Computed values

Within TM, MgPtNiIn (space group F-43m) (at 6 GPa) is found to have a near-Fermi-level density of states (DOS, window half-width ≈ 0.2 eV) of 0.499 states/eV per atom and a mean magnitude of the group velocity on the Fermi surface of 6.769 10⁵ m/s. Mg2MnIBr5 (space group Cm) (spins antiparallel between neighbouring (001) planes) was studied in vdW-DF2, where its largest local magnetic moment (spin contribution) equals 4.453 μ_B. Within optB88-vdW, TiNi4Au intermetallic (space group F-43m) (at 2.5 gigapascals) is found to have a near-Fermi-level density of states (DOS, window half-width ≈ 0.2 eV) of 0.666 states/eV per atom. Within SevenNet-l3i5 (machine-learned potential), TiSi (titanium silicide) (space group Pm-3m) is found to have a cell volume per atom of 14.9 Å³ per atom. Ga3AlNAs3 (space group P3m1) was studied in SCAN, where its near-Fermi-level density of states (DOS, window half-width ≈ 0.2 eV) equals 0.064 states/eV per atom. Within DFT-HSE06, Cd2Hg2SeTe3 (space group Cm) (remark: doubtful: it includes the strain energy of another functional's geometry) is found to have an energy difference ΔE with respect to the Amm2 ordered configuration of -0.014 meV per atom. TiPtPb (space group F-43m) (on the lattice of HfPtPb) was studied in DD-RSH-CAM, where its computed E_g^dir equals 1.645 eV. Within DFT-r2SCAN, Ca3P2 (calcium phosphide) (space group P63/mmc) is found to have an effective mass of electrons of 1.03 mₑ. Mo2Ga2C (molybdenum gallium carbide) (space group P63/mmc) (ε_[0001] = +0.8%, uniaxial) was studied in optPBE-vdW, where its cell volume per atom equals 14.9 Å³ per atom. IrTeBr (space group Pmmn) was studied in LDA (VWN), where its near-Fermi-level density of states (DOS, window half-width ≈ 0.2 eV) equals 0.194 states/eV per atom. Within DFT-PBEsol, Ca4MgSe5 (space group R-3m) is found to have a cell volume per atom of 24.3 Å³ per atom. Within DFT-HSE06, Sc2RuAu intermetallic (space group Fm-3m) is found to have a cell volume per atom of 17.7 Å³ per atom. Ba3Bi2Sb4 (barium bismuth antimonide) (space group C2/c) was studied in PET-OMAD-S+D3(BJ) (machine-learned potential), where its lowest optical-branch frequency at the BZ center (negative for an imaginary mode) equals 15.58 cm^-1. SiAs (space group R3m) was studied in HSE06+D3(BJ), where its computed electronic band gap equals 0.43 eV. In the lab, SiAs (C2/m) shows a band gap of 1.45 eV (powder, diffuse reflectance). thortveitite-type Zn2V2O7 was studied in DFT-PBEsol (remark: doubtful: it relaxed to a cell whose proportions differ from the given one's by over 8%), where its cell volume per atom equals 12.0 Å³ per atom. Experiment gives it a volume of 12.71 Å³/atom (diffraction). Within r²SCAN+D3(BJ), PtTa2Te6 (space group C2/m) (at 2 GPa) is found to have a cell parameter a of 16.96 angstrom, a b-axis length of 3.590 angstrom, a lattice parameter c of 7.925 angstrom, a crystallographic density D_x of 9.416 g cm⁻³, an average nearest-neighbor distance of 2.711 angstrom and a minimum first-shell distance around Te of 2.656 angstrom.